| Formula | Symmetry | Theory | Result | observed |
|---|---|---|---|---|
| LiFe3CoSi5 | Cm | DFT-r2SCAN | net moment 0.00 μB per atom | - |
| intermetallic MgTl₃ | Pm3̄m, No. 221 | DFT-r2SCAN | net moment 0.00 μB per atom | - |
| RbCuZrS3 | Cmcm | DFT-r2SCAN | density 4.10 g/cm³; energy above competing phases -128 meV/atom; cohesive energy 4.69 eV/atom | - |
| Lu2Co3Rh3B4 | P2/m | DFT-r2SCAN | volume 11.7 Å³ per atom | - |
| Pa2ZrO5S2 | P3m1 | r2SCAN+rVV10 | net moment 0.00 μB per atom | - |
| lead selenide (PbSe) | P6₃/mmc, No. 194 | DFT-HSE06 | theoretical band gap 1.62 eV | PbSe (NaCl type, Fm-3m): band gap 0.26 eV (at L) |
| CsCuHfSe₂S | Cmcm, No. 63 | DFT-r2SCAN | net moment 0.00 μB per atom | - |
| potassium manganese chromium selenide (KMnCrSe₂) | Cccm, No. 66 | DFT-r2SCAN | density 4.24 g/cm³; energy above competing phases 40 meV/atom; cohesive energy 3.50 eV/atom | - |
| AgCd | I4/mcm | DFT-r2SCAN | net moment 0.00 μB per atom | - |
| calcium iron oxide (Ca₄FeO₅) | R3̄m, No. 166 | DFT-r2SCAN | theoretical band gap 0.98 eV | - |
| beryllium oxide (BeO) | P4₂/mnm, No. 136 | r2SCAN0 | energy of formation -3.02 eV per atom | BeO (P63mc): formation enthalpy -609.4 kJ/mol (298 K, Kubaschewski thermochemical tables) |
| manganese chloride (Mn₃Cl₈) | C2/m, No. 12 | r2SCAN+U | volume 22.9 Å³ per atom | - |
| palmierite-type Ba₃Nb₂O₈ | - | DD-r2SCANH with spin-orbit coupling | excess of the least direct gap over the band gap by DD-r2SCANH 0.09 eV | - |
| cesium lithium scandium sulfide (Cs₄Li₂Sc₄S₉) | P3m1, No. 156 | DFT-r2SCAN | density 3.59 g/cm³; energy above competing phases 51 meV/atom; cohesive energy 4.40 eV/atom | - |
| MoMnCo4Ga2 | P4/mmm | DFT-r2SCAN | energy of formation -0.20 eV per atom | - |
| nickel manganese iron oxide (NiMn₂FeO₆) | R3, No. 146 | DFT-r2SCAN | energy of formation -1.70 eV per atom | - |
| RbMnF6 | Fm-3m | r2SCAN+U | energy of formation -2.35 eV per atom | - |
| BaSb2O4 | Pccn | r2SCAN+rVV10 | volume 17.5 Å³ per atom | - |
| VSi2 | I4/mmm | DFT-r2SCAN | bulk modulus 187 GPa | VSi2 (P6222): bulk modulus 167.2 GPa (single crystal, Hill average of measured single-crystal elastic constants) |
| NiS2O7 | C2 | r2SCAN+U | largest atomic moment 1.76 μB; magnetisation 0.00 T; lead of parallel spins over the best other order -5 meV per magnetic atom | - |
| Li2FeSiO4 | P21/c | r2SCAN+U | energy of formation -2.49 eV per atom | - |
| potassium cadmium antimonide (KCd₄Sb₃) | R3̄m, No. 166 | r2SCAN+rVV10 | energy of formation -0.24 eV per atom | - |
| yttrium gallium germanide (Y₂GaGe₂) | P4/mbm, No. 127 | DFT-r2SCAN | net moment 0.00 μB per atom | - |
| CsMoP₂Te₇ | C2, No. 5 | DFT-r2SCAN | net moment 0.00 μB per atom | - |